First-principles data

With LDA, we obtain for vanadium dioxide (P42/mnm) (on the lattice of SnO2) a stiffness matrix element C44 of 39.23 GPa and a maximum atom-resolved spin moment of 1.113 Bohr magnetons.
With SevenNet-l3i5+D3(BJ) (machine-learned potential), we obtain for LiCd5O3F5 (R3m) a stiffness matrix element C44 of 17.79 GPa, a Poisson's ratio (Hill) of 0.373, a polycrystalline P-wave velocity of 4.156 km s⁻¹, a polycrystalline transverse sound velocity of 1.870 km s⁻¹ and a Debye temperature from elastic wave velocities of 252.9 K.
Measurements on unstrained YbZn2Sb2 (trigonal CaAl2Si2 type, P-3m1) find a Debye temperature of 204 K (calorimetric, specific heat). With PET-OMat-S (machine-learned potential), we obtain for YbZn2Sb2 (P-3m1) (on the lattice of YbMg2Sb2) (remark: doubtful: it relaxed to a cell whose proportions differ from the given one's by over 8%) a stiffness matrix element C44 of 26.64 GPa, a Poisson's ratio (Hill) of 0.352, a polycrystalline P-wave velocity of 2.815 km s⁻¹, a polycrystalline transverse sound velocity of 1.345 km s⁻¹ and a Debye temperature from elastic wave velocities of 150.2 K.
Experimentally, TaC (Fm-3m) has a Poisson's ratio of 0.24 (experiment of Brown et al. 1966) and a Debye temperature of 616 K (calorimetric, per gram-atom of alloy, low-temperature heat capacity). With PBE, we obtain for TaC (F-43m) a stiffness matrix element C44 of 85.63 GPa, a Poisson's ratio (Hill) of 0.340, a polycrystalline P-wave velocity of 5.417 km s⁻¹, a polycrystalline transverse sound velocity of 2.670 km s⁻¹ and a Debye temperature from elastic wave velocities of 369.3 K.
With PET-OMat-S+D3(BJ) (machine-learned potential), we obtain for Rb2PdC2 (P-3m1) (on the lattice of K2PdC2) a stiffness matrix element C44 of 7.90 GPa and a Poisson's ratio (Hill) of 0.355.
Calculations on B2NP (R3m) with LDA yield a stiffness matrix element C44 of 186.1 GPa.
With PET-OMat-S (machine-learned potential), we obtain for Al3SbAs2 (I-4m2) a stiffness matrix element C44 of 43.77 GPa, a Poisson's ratio (Hill) of 0.260, an empirically estimated Vickers hardness of 5.177 GPa, a polycrystalline P-wave velocity of 5.273 km s⁻¹, a polycrystalline transverse sound velocity of 3.003 km s⁻¹ and a Debye temperature from elastic wave velocities of 336.9 K.
Calculations on Ge7S2Se5 (R-3m) with MACE-MPA-0 (machine-learned potential) yield a stiffness matrix element C44 of 53.19 GPa.
With r2SCAN, we obtain for LuPd3 (Pm-3m) a stiffness matrix element C44 of 79.03 GPa, a Poisson's ratio (Hill) of 0.319, a polycrystalline P-wave velocity of 4.288 km s⁻¹, a polycrystalline transverse sound velocity of 2.210 km s⁻¹ and a Debye temperature from elastic wave velocities of 288.2 K.
With MACE-MPA-0 (machine-learned potential), we obtain for Ge7Sn (P3m1) a stiffness matrix element C44 of 30.29 GPa.
With PET-OMAD-S (machine-learned potential), we obtain for Sn3CGe2 (I-4m2) a stiffness matrix element C44 of 34.02 GPa.
With PBE, we obtain for antiperovskite Co3ZnC a stiffness matrix element C44 of 90.91 GPa, a maximum atom-resolved spin moment of 0.393 Bohr magnetons, a Poisson's ratio (Hill) of 0.281, a polycrystalline P-wave velocity of 6.779 km s⁻¹, a polycrystalline transverse sound velocity of 3.743 km s⁻¹ and a Debye temperature from elastic wave velocities of 568.8 K.
Calculations on CdZnO2 (P3m1) with PBEsol yield a stiffness matrix element C44 of 17.05 GPa, a Poisson's ratio (Hill) of 0.405, a polycrystalline P-wave velocity of 4.857 km s⁻¹, a polycrystalline transverse sound velocity of 1.940 km s⁻¹ and a Debye temperature from elastic wave velocities of 272.7 K.
With MACE-MPA-0 (machine-learned potential), we obtain for Sr2NbPbO6 (P4/mmm) a stiffness matrix element C44 of 37.65 GPa, a Poisson's ratio (Hill) of 0.304, a polycrystalline P-wave velocity of 5.470 km s⁻¹, a polycrystalline transverse sound velocity of 2.902 km s⁻¹ and a Debye temperature from elastic wave velocities of 387.2 K.
With WC, we obtain for LaZn (Pm-3m) a stiffness matrix element C44 of 38.42 GPa, a Poisson's ratio (Hill) of 0.288, a polycrystalline P-wave velocity of 3.637 km s⁻¹, a polycrystalline transverse sound velocity of 1.985 km s⁻¹ and a Debye temperature from elastic wave velocities of 224.9 K.
Calculations on TaHf5CN5 (P3m1) with PET-OMAD-S (machine-learned potential) yield a stiffness matrix element C44 of 197.8 GPa, a Poisson's ratio (Hill) of 0.259, a polycrystalline P-wave velocity of 5.726 km s⁻¹, a polycrystalline transverse sound velocity of 3.266 km s⁻¹ and a Debye temperature from elastic wave velocities of 480.8 K.
Calculations on Ga6PAs5 (P3m1) with GFN1-xTB (tight binding) yield a stiffness matrix element C44 of 26.02 GPa, a Poisson's ratio (Hill) of 0.288, an empirically estimated Vickers hardness of 4.321 GPa, a polycrystalline P-wave velocity of 4.482 km s⁻¹, a polycrystalline transverse sound velocity of 2.444 km s⁻¹ and a Debye temperature from elastic wave velocities of 282.1 K.
With PET-OMat-S (machine-learned potential), we obtain for Ti3Mo3Cu7 (R3m) a stiffness matrix element C44 of 58.71 GPa, a Poisson's ratio (Hill) of 0.369, a polycrystalline P-wave velocity of 5.199 km s⁻¹, a polycrystalline transverse sound velocity of 2.368 km s⁻¹ and a Debye temperature from elastic wave velocities of 331.9 K.
With PBEsol, we obtain for La3Sn (Pm-3m) a stiffness matrix element C44 of 34.49 GPa, a Poisson's ratio (Hill) of 0.268, a polycrystalline P-wave velocity of 3.394 km s⁻¹, a polycrystalline transverse sound velocity of 1.911 km s⁻¹ and a Debye temperature from elastic wave velocities of 203.2 K.
As measured, MoC (hexagonal) has a Poisson's ratio of 0.204. As measured, MoC (phase not stated) has a Debye temperature of 620 K. With PBE, we obtain for cubic MoC (Fm-3m) a stiffness matrix element C44 of 118.4 GPa, a Poisson's ratio (Hill) of 0.293, a polycrystalline P-wave velocity of 7.975 km s⁻¹, a polycrystalline transverse sound velocity of 4.312 km s⁻¹ and a Debye temperature from elastic wave velocities of 656.7 K.
With PET-MAD-S 1.6 (machine-learned potential), we obtain for TaWAl6 (P4/mmm) a stiffness matrix element C44 of 96.00 GPa, a Poisson's ratio (Hill) of 0.231, a polycrystalline P-wave velocity of 5.976 km s⁻¹, a polycrystalline transverse sound velocity of 3.534 km s⁻¹ and a Debye temperature from elastic wave velocities of 470.5 K.
With MACE-MPA-0 (machine-learned potential), we obtain for Zn3HgSeSTe2 (P3m1) a stiffness matrix element C44 of 13.79 GPa.
Calculations on PtCuAl2 (P4mm) with EAM (force field) (remark: doubtful: it relaxed to a cell whose proportions differ from the given one's by over 8%) yield a stiffness matrix element C44 of 57.49 GPa, a Poisson's ratio (Hill) of 0.337, a polycrystalline P-wave velocity of 4.453 km s⁻¹, a polycrystalline transverse sound velocity of 2.207 km s⁻¹ and a Debye temperature from elastic wave velocities of 302.1 K.
With SevenNet-l3i5 (machine-learned potential), we obtain for BaMg4Si3 (P4/mmm) a stiffness matrix element C44 of 22.69 GPa, a Poisson's ratio (Hill) of 0.308, a polycrystalline P-wave velocity of 5.328 km s⁻¹, a polycrystalline transverse sound velocity of 2.805 km s⁻¹ and a Debye temperature from elastic wave velocities of 328.1 K.